SrRh2As2 (101) surface (space group I4/mmm), 15.2 Å thick | HISS | average DOS within approximately ±0.2 eV of the Fermi level 0.230 states/eV per atom
Ba3NiN2O (space group P4/mmm), S substituting for N, 1 in 8 | PBEsol+U | total magnetization of the cell 7.002 μB | largest single-site spin moment (m_max) 1.198 μB
Ta4NbV3C4 (space group P3m1), neutral carbon vacancy (next to 3 Nb and 3 Ta), 48-atom cell, chemical potentials of the pure elements | PET-OMat-S (machine-learned potential) | defect formation energy 2.55 eV
IrAsTe (010) surface (space group Pca21), 18.5 Å thick | TASK | ionization potential (IP) 4.91 eV
Ti2InN (space group P63/mmc) | r²SCAN+D3(BJ) | average DOS within approximately ±0.4 eV of the Fermi level 0.490 states/eV per atom
ZrCoPt2 (space group P4/mmm), neutral cobalt vacancy, 32-atom cell, chemical potentials of the pure elements | GGA-PBEsol | defect formation energy 1.09 eV
HfZr5NbN7 (space group R3m), neutral zirconium vacancy (site 1 of 5), 42-atom host supercell | HSE06 | average DOS within approximately ±0.4 eV of the Fermi level 0.257 states/eV per atom
manganese disulfide (space group P-3m1) | r²SCAN+rVV10 | average volume per atom 18.3 Å³ per atom; vs experimental value: MnS2 (Pa-3): volume = 18.76 Å³/atom (diffraction)
Co7Ni2Cu (space group P3m1) | MACE-MPA-0 (machine-learned potential) | formation energy per atom 0.02 eV per atom
CaMgAl (space group C2/m), neutral aluminum vacancy, 36-atom host supercell | r²SCAN | average DOS within approximately ±0.4 eV of the Fermi level 0.524 states/eV per atom
Pd5InSe (space group P4/mmm), Sn substituting for In, 1 in 4 | GGA-PBEsol | average DOS within approximately ±0.4 eV of the Fermi level 0.470 states/eV per atom
Zr2NiAsP (11-20) surface (space group P63/mmc), 5.7 Å thick | HSE06 (remark: doubtful: it includes the strain energy of another functional's geometry) | E_surf 1.90 J/m^2
KLiPdCl6 (11-20) surface (space group P312), 6.3 Å thick | rSCAN | theoretical direct gap E_g,dir 2.047 eV
NbRh4Al5 (110) surface (space group P4/mmm), 4.2 Å thick | GGA-PBEsol (remark: doubtful: the k-mesh, or the interpolation on it, may be too coarse) | vacuum work function 4.67 eV
Ta2Mo2S3Se5 (space group Cm) | vdW-DF-C09 | average DOS within approximately ±0.4 eV of the Fermi level 0.352 states/eV per atom
BeTl2GeTe4 (space group I-42m), (001) surface, 16.4 Å film | HSE06 | theoretical band gap 0.78 eV